DFT results

With PET-MAD-S 1.6 (machine-learned potential), we obtain for BaLaPd2P2 (P-3m1) (at 3 GPa) an atomic volume of 21.8 Å3/atom.
Calculations on the V-W-Pt compound VWPt6 (P-6m2, No. 187) with HISS+SOC yield an atomic volume of 14.7 Å3/atom.
Calculations on tantalum tin selenide (TaSnSe2) (P-6m2, No. 187) (-2.25% [1-100] uniaxial strain) with PBEsol (remark: without LO-TO splitting) yield a highest phonon wavenumber at q = 0 (without LO–TO splitting) of 285 cm^-1.
With r2SCAN, we obtain for Al2BiSe (R-3m) (remark: without LO-TO splitting) a highest phonon wavenumber at q = 0 (without LO–TO splitting) of 250 cm^-1.
Calculations on the Ru-Ag compound RuAg3 (P-6m2, No. 187) with BEEF-vdW yield a N(E) within ~0.2 eV of E_F of 0.623 states/eV per atom and a DOS spin polarization near E_F of -25.26 %.
Calculations on the Sc-Hf-Zr compound Sc9Hf2Zr (Immm, No. 71) (-2.25% [010] uniaxial strain) with r2SCAN yield a N(E) within ~0.4 eV of E_F of 1.492 states/eV per atom, a total energy per atom referenced to zero strain of 1.222 meV per atom and a uniaxial normal stress (compression negative) of -0.916 GPa.
Experiment gives Si0.5Ge0.5 (diamond-type random alloy, Fd-3m) a highest zone-centre phonon of 490 cm⁻¹ (film, 300 K, Raman scattering). With PBEsol, we obtain for SiGe (P21) (-2% uniaxial strain along [100]) (remark: without LO-TO splitting) a highest phonon wavenumber at q = 0 (without LO–TO splitting) of 480 cm^-1.
With PBEsol, we obtain for Y2SiSe (P4/mmm, No. 123) an atomic volume of 23.5 Å3/atom.
Calculations on Nb3TaP4O4 (Cm, No. 8) with r2SCAN (remark: without LO-TO splitting) yield a highest phonon wavenumber at q = 0 (without LO–TO splitting) of 760 cm^-1.
With HSE06, we obtain for Ga3AlN3Sb (Cm) (-1.2% biaxial strain in the (001) plane) an atomic volume of 14.3 Å3/atom.
With PBEsol, we obtain for copper nickel zirconium oxide (Cu2NiZrO4) (P2/m, No. 10) a net spin moment of 0.25 Bohr magnetons per atom.
Calculations on Ge2Y2S5 (P-3m1, No. 164) with BEEF-vdW yield a bulk modulus B_0 of 32 GPa.
Calculations on the Ti-Cu-In compound Ti2CuIn (P4/mmm, No. 123) (keeping the Ti2PdIn lattice) with r2SCAN (remark: doubtful) yield a net spin moment of 0.56 Bohr magnetons per atom.
With MACE-MPA-0 (machine-learned potential), we obtain for the Hf-Ag compound Hf5Ag (P4/mmm, No. 123) a shear modulus (VRH average) of 40.03 GPa, a VRH Young's modulus of 107.4 GPa, an elastic constant C11 of 179.4 GPa, an elastic constant C12 of 66.92 GPa, an elastic constant C13 of 100.1 GPa and an elastic constant C33 of 128.0 GPa.
With r2SCAN, we obtain for the Sr-Au-Ga compound Sr4AuGa (P4/mmm, No. 123) an out-of-plane (c-axis) ρλ product of 26.98 10⁻¹⁶ Ω m².
With r2SCAN, we obtain for Zn4CdSeTe4 (R3m, No. 160) ((10-10) plane strained biaxially by +2.4%) a total energy per atom referenced to zero strain of 8.939 meV per atom and a mean in-plane stress σ_∥ (positive = tensile) of 2.038 GPa.